Within HSE, kesterite-type Ag₂ZnGeS₄ is found to have a computed band-gap energy of 2.19 eV. In experiments on Ag2ZnGeS4 (tetragonal, I-42m), the band gap is 2.5 eV.

beta-V$_{2}$O$_{5}$ (P2$_{1}$/m, monoclinic) was studied in HSE, where its computed band-gap energy equals 2.89 eV. In the lab, V2O5 (orthorhombic Pmmn) shows an optical gap of 2.08 eV (powder, 300 K, UV-vis diffuse reflectance).